C54 RuAl2 by DFT-PBEsol (remark: without LO-TO splitting) => top optical phonon 470 cm-1
tetragonal Ru2GeSi (P4/mmm) by DFT-PBE (remark: without LO-TO splitting) => top optical phonon 392 cm-1
wurtzite ZnSe (P63mc), at 2 GPa by DFT-PBEsol (remark: without LO-TO splitting) => top optical phonon 225 cm-1; vs measured: ZnSe (zinc blende, F-43m) at ambient pressure: highest zone-centre phonon 205 cm⁻¹ (powder, 300 K, Raman scattering)
BN (F-43m), at 20 GPa by DFT-PBE (remark: without LO-TO splitting) => top optical phonon 1090 cm-1; vs measured: BN (zinc blende (cubic), F-43m) at ambient pressure: highest zone-centre phonon 1056 cm⁻¹ (Raman scattering)
rhombohedral RbO3Cl (R3m) by DFT-PBEsol (remark: without LO-TO splitting) => top optical phonon 899 cm-1
rhombohedral CdZnSSe (R3m) by PET-OMAD-S (machine-learned potential) (remark: without LO-TO splitting) => top optical phonon 276 cm-1
NaCl-type NaBr by rSCAN (remark: without LO-TO splitting) => top optical phonon 142 cm-1; vs measured: NaBr (Fm-3m): highest zone-centre phonon 135 cm⁻¹ (film, far-infrared transmission)
trigonal PtCuAl2 (P3m1) by DFT-r2SCAN (remark: without LO-TO splitting) => top optical phonon 375 cm-1
tetragonal Ti2VCN2 (I4/mmm) by DFT-r2SCAN (remark: without LO-TO splitting) => top optical phonon 692 cm-1
orthorhombic Ag3In (Pmm2) by PET-MAD-S 1.6 (machine-learned potential) (remark: without LO-TO splitting) => top optical phonon 157 cm-1
rhombohedral HfVWC2 (R3m) by DFT-PBEsol (remark: without LO-TO splitting) => top optical phonon 680 cm-1
tetragonal HfZrCO (P4/mmm) by DFT-PBEsol (remark: without LO-TO splitting) => top optical phonon 550 cm-1
tetragonal NbMo2 (I4/mmm) by DFT (LDA) (remark: without LO-TO splitting) => top optical phonon 265 cm-1
rhombohedral WTiN (R3m) by SevenNet-l3i5 (machine-learned potential) (remark: without LO-TO splitting) => top optical phonon 510 cm-1
SnSi7 (R3m) by DFT-PBEsol (remark: without LO-TO splitting) => top optical phonon 488 cm-1
trigonal NbRe2 (P-3m1) by DFT-r2SCAN (remark: without LO-TO splitting) => top optical phonon 240 cm-1
rock salt ZrC (Fm-3m), under 6 GPa pressure by DFT-PBEsol (remark: without LO-TO splitting) => top optical phonon 463 cm-1; vs measured: ZrC (Fm-3m) at ambient pressure: zone-centre TO phonon 13 THz (zone-centre optical mode, TO and LO not distinguished)
B2 LuAu (Pm-3m), (001) plane strained biaxially by +1.5% by DFT-PBEsol (remark: without LO-TO splitting) => top optical phonon 86 cm-1
hexagonal AuLi (P63/mmc) by DFT-r2SCAN (remark: without LO-TO splitting) => top optical phonon 336 cm-1
hexagonal TaB2, (11-20) biaxial strain, ε∥ = -3%, ε⊥ = 0 by PET-MAD-S 1.6 (machine-learned potential) (remark: without LO-TO splitting) => top optical phonon 932 cm-1
rhombohedral MgZnTe2 (R3m) by PET-OMAD-S (machine-learned potential) (remark: without LO-TO splitting) => top optical phonon 261 cm-1
hexagonal close-packed Re, (0001) biaxial strain, ε∥ = +2.4%, ε⊥ = 0 by DFT-r2SCAN (remark: without LO-TO splitting) => top optical phonon 100 cm-1
BaGa2H2 (P-3m1) by DFT-PBEsol (remark: without LO-TO splitting) => top optical phonon 1403 cm-1
monoclinic TaTiMo2 (P2/m) by EAM (force field) (remark: without LO-TO splitting) => top optical phonon 275 cm-1
trigonal HfTi2CN2 (P3m1) by PET-MAD-S 1.6 (machine-learned potential) (remark: without LO-TO splitting) => top optical phonon 630 cm-1
rhombohedral Y2C (R-3m), [0001] axis strained by +3%, remaining dimensions unchanged by DFT-r2SCAN (remark: without LO-TO splitting) => top optical phonon 394 cm-1
Ni3Si (Pm-3m), +1.6% uniaxial strain along [111] by GFN1-xTB (tight binding) (remark: without LO-TO splitting) => top optical phonon 161 cm-1
B2 AuMg by PET-OMAD-S (machine-learned potential) (remark: without LO-TO splitting) => top optical phonon 205 cm-1
tetragonal ScInAl2N4 (P4mm) by MACE-MPA-0+D3(BJ) (machine-learned potential) (remark: without LO-TO splitting) => top optical phonon 748 cm-1
rhombohedral RuAl6 (R-3) by DFT-PBEsol (remark: without LO-TO splitting) => top optical phonon 393 cm-1
tetragonal SrBe2N2 (I4/mcm) by DFT-PBEsol (remark: without LO-TO splitting) => top optical phonon 1050 cm-1
double perovskite Cs2AgAsBr6 by DFT-PBEsol (remark: without LO-TO splitting) => top optical phonon 172 cm-1